DFT results

CuAl (P-6m2)
functional: GGA-PBEsol
volume: 13.3 Å³/atom
measured: CuAl (C2/m): volume 14.03 Å³/atom (diffraction)

GaAsP2Se6 (P21)
functional: GGA-PBEsol
volume: 23.7 Å³/atom

Sn3ZrS8 (C2/m), uniaxial strain ε = +0.5% along [010]
functional: PBE+D3(BJ)
volume: 22.5 Å³/atom

CsCl-type CsBr (Pm-3m), at a pressure of 4 GPa
functional: PBEsol+D3
volume: 32.1 Å³/atom

ZnMg3S4 (P-6m2)
functional: GGA-PBEsol
volume: 20.4 Å³/atom

LiNaO (P63/mmc)
functional: GGA-PBE
volume: 10.9 Å³/atom

rhombohedral LaFeO3 (R-3c), at 2 GPa
functional: SevenNet-0 (machine-learned potential)
volume: 12.3 Å³/atom
measured: LaFeO3 (Pnma) at ambient pressure: volume 12.10 Å³/atom (50 K, diffraction)

TaLaP2Cl2 (R-3m), at a pressure of 6 GPa
functional: GGA-PBE
volume: 21.1 Å³/atom

GeSi2O6 (C2)
functional: SevenNet-0+D3(BJ) (machine-learned potential)
volume: 13.0 Å³/atom

tetragonal VPbO3
functional: GGA-PBEsol
volume: 13.3 Å³/atom
measured: volume 13.53 Å³/atom (300 K, diffraction)

Cu2Ni (I4/mmm)
functional: EAM (force field)
volume: 11.5 Å³/atom

CuSe (P4/nmm), uniaxial strain ε = +0.8% along [110]
functional: r²SCAN+rVV10
volume: 18.9 Å³/atom
measured: unstrained CuSe (P63/mmc): volume 19.31 Å³/atom (diffraction)

cubic TiO2 (Fm-3m)
functional: SevenNet-l3i5 (machine-learned potential)
volume: 9.4 Å³/atom
measured: TiO2 (P42/mnm): volume 10.41 Å³/atom (diffraction)

cubic BAs (F-43m), at 4 GPa
functional: GGA-PBE
volume: 13.6 Å³/atom
measured: BAs (F-43m) at ambient pressure: volume 13.63 Å³/atom (diffraction)

CuLi2O2 (C2/c), uniaxial strain ε = -1% along [100]
functional: GGA-PBEsol
volume: 10.2 Å³/atom
measured: unstrained CuLi2O2 (Immm): volume 9.62 Å³/atom (diffraction)

GeSi7C8 (P3m1), uniaxial strain ε = -2.25% along [0001]
functional: GFN1-xTB (tight binding)
volume: 11.2 Å³/atom

Ga5AlP6 (Cm)
functional: GGA-PBEsol
volume: 20.2 Å³/atom

face-centered cubic Cu
functional: revPBE
volume: 12.3 Å³/atom
measured: volume 11.60 Å³/atom (diffraction)

VScCa2O6 (I4/m)
functional: r²SCAN+rVV10
volume: 11.3 Å³/atom

Lu2Ge2O5 (P-3m1), at a pressure of 6 GPa
functional: PET-MAD-S 1.6 (machine-learned potential)
volume: 13.1 Å³/atom

Zn4S3Se (Pm)
functional: PET-OMat-S (machine-learned potential)
volume: 21.0 Å³/atom

Ga3PAs2 (Imm2)
functional: GGA-PBE
volume: 22.7 Å³/atom

Ga2Sc2YN5 (I4mm)
functional: LDA
volume: 11.2 Å³/atom

SbI3 (P63), uniaxial strain ε = -2.4% along [11-20]
functional: PET-OMat-S+D3(BJ) (machine-learned potential)
volume: 40.1 Å³/atom
measured: unstrained SbI3 (R-3): volume 42.20 Å³/atom (diffraction)